Simulation summary

## K2O2 in Cmce, No. 64
rVV10 results
energy of formation: -1.3 eV per atom
expt.: formation enthalpy -494.1 kJ/mol (298.15 K)

## WOF4 in P-1
HSEsol results
remark: it relaxed far from the starting structure
lattice constant a: 5.763 Å
lattice constant b: 8.998 Å
lattice constant c: 9.130 Å
cell angle α: 110.09 degrees
cell angle β: 91.83 degrees
cell angle γ: 90.97 degrees

## B2 TiRu
r2SCAN+rVV10 results
cohesive energy: 6.64 eV per atom

## CaF2 in Fm-3m, No. 225
PBE0 results
energy of formation: -4.1 eV per atom
expt.: formation enthalpy -290.2 kcal/mol (298 K)

## CsCl-type TlBr in Pm-3m
HSE06+D3 results
elastic constant C33: 42.6 GPa
elastic constant C44: 10.9 GPa
elastic constant C66: 10.9 GPa
expt.: C44 7.57 GPa (cubic, single crystal, 298 K)

## MgB4 in Pnma, No. 62
MS2 results
lattice constant a: 5.443 Å
lattice constant b: 4.372 Å
lattice constant c: 7.404 Å
expt.: a = 5.464, b = 4.428, c = 7.472 Å (diffraction, on the paper's own axes)

## orthorhombic AgNbO3 in Pbcm, No. 57
LDA results
volume: 12 Å³ per atom
expt.: volume 12.15 Å³/atom (292 K, diffraction)

## bcc Fe in Im-3m, No. 229
revPBE results
lattice constant a: 2.853 Å
expt.: a = 2.87 Å (approximate)

## hcp Sc in P63/mmc
HSE06+D3 results
Debye temperature: 436 K
expt.: Debye temperature 346.7 K (at 0 K)

## anosovite-type Ta3N5
rVV10 results
lattice constant a: 3.912 Å
lattice constant b: 10.391 Å
lattice constant c: 10.425 Å
expt.: a = 3.886, b = 10.212, c = 10.262 Å (diffraction, on the paper's own axes)

## tenorite (CuO)
r2SCANh results
remark: it relaxed far from the starting structure; in its own antiferromagnetic order
net moment: 0.0 μB per atom

## KCu3S2 in C2/m, No. 12
r2SCANh results
calculated least direct gap: 1.51 eV
expt.: band gap 1.46 eV (powder, UV-vis absorption)